Formula & Space group & Case & Method & Remark & Result & experiment \\
\hline
cubic In₃S₄ & Fd-3m & +1% uniaxial strain along [001] & r²SCAN & - & volume 24.2 Å³ per atom & unstrained In3S4 (Fd-3m): volume = 22.02 Å³/atom (diffraction) \\
hexagonal Nb₄TiC₃ & P6₃/mmc & at 8 GPa & r²SCAN & - & lattice constant a 3.098 Å; lattice constant c 24.73 Å; density 7.358 g/cm³; mean distance to the nearest neighbour 2.279 Å; shortest distance from Nb to its first shell of neighbours 2.154 Å; longest distance from Nb to its first shell of neighbours 2.222 Å & - \\
rhombohedral LiVSe₂ & R3m & +1.5% biaxial strain in the (0001) plane & M11-L & doubtful: the gap is so narrow that the bands may be inverted & mean electron mass 0.71 electron masses & - \\
orthorhombic Cd₂AlNS₂ & Cmc2₁ & - & TPSSh & - & computed band gap 2.32 eV & - \\
tetragonal UNiSb₂ & P4/nmm & - & PET-OMat-S (machine-learned potential) & not the ground state & energy of formation -0.34 eV per atom & - \\
YbCo2O4 & P2/m & - & HSE06 & 4f moments left out & net moment 0.00 μB per atom & - \\
AgAlSe2 & P-4m2 & - & TASK & - & median energy of the optical transitions 7.232 eV & - \\
trigonal MgMoN₂ & P3m1 & P3m1 order with 25% unlike pairs & r²SCAN & - & density of states within about 0.4 eV of the Fermi level 0.280 states/eV per atom; energy relative to the P63/mmc order 411.1 meV/atom & - \\
cubic IrAl₂ & Fm-3m & - & LDA & - & bulk modulus 152 GPa & - \\
chalcopyrite CuGaSe2 & I-42d & +1.6% biaxial strain in the (110) plane & PBE0 & - & computed smallest direct gap 1.881 eV; median energy of the optical transitions 6.140 eV & unstrained CuGaSe2 (chalcopyrite, I-42d): band gap = 1.72 eV \\
tetragonal LaNd₂SnO & P4/mmm & -1% biaxial strain in the (001) plane & HSE06 & - & net moment 1.58 μB per atom & - \\
rhombohedral Ga₂STe₂ & R-3m & - & vdW-DF2 & - & volume 29.4 Å³ per atom & - \\
pyrite-type PbO2 & Pa-3 & -0.5% biaxial strain in the (001) plane & r²SCAN & - & energy relative to the unstrained cell 0.534 meV/atom; mean in-plane stress, positive in tension -1.118 GPa & - \\
MgB2O4 & I4/m & - & HSE06 & - & computed smallest direct gap 6.713 eV & - \\
rhombohedral MgMnCo₂ & R-3m & on the lattice of MgMnRh2 & r²SCAN & - & density of states within about 0.4 eV of the Fermi level 0.760 states/eV per atom; spin polarisation near the Fermi level -41.61 %; largest spin moment on one atom 4.069 μB & - \\
triclinic C₂₈H₃₀O₂S₂ & P-1 & at 1 GPa & PET-MAD-S 1.6+D3(BJ) (machine-learned potential) & - & volume 8.7 Å³ per atom & C28H30O2S2 (P-1) at ambient pressure: volume = 9.95 Å³/atom (293 K, diffraction) \\
orthorhombic Ga₂Sn₄BiAs & Aem2 & +3.6% biaxial strain in the (001) plane & OFR2 & - & density of states within about 0.4 eV of the Fermi level 0.176 states/eV per atom & - \\
UPt2In & I4/mmm & +3% biaxial strain in the (001) plane & MACE-MPA-0 (machine-learned potential) & - & energy relative to the unstrained cell 17.86 meV/atom; mean in-plane stress, positive in tension 4.509 GPa & - \\
orthorhombic PbSe₂ & Pbcn & - & PBEsol & - & volume 29.8 Å³ per atom & - \\
MnNi6In & P4/mmm & - & PBEsol & - & volume 11.6 Å³ per atom & - \\
monoclinic Cs₂Cu₂Cd₂Se₃S & Cm & +1.5% uniaxial strain along [100] & SevenNet-l3i5 (machine-learned potential) & - & volume 30.9 Å³ per atom & - \\
tetragonal Ta₇NbAu₄ & I4mm & - & r²SCAN & - & volume 17.7 Å³ per atom & - \\
tetragonal Pb₄HgS₃Se₂ & I4mm & - & r²SCAN & - & density of states within about 0.2 eV of the Fermi level 0.049 states/eV per atom & - \\
cubic Rb₂SeI₆ & Fm-3m & - & r²SCAN & - & bulk modulus 12 GPa & - \\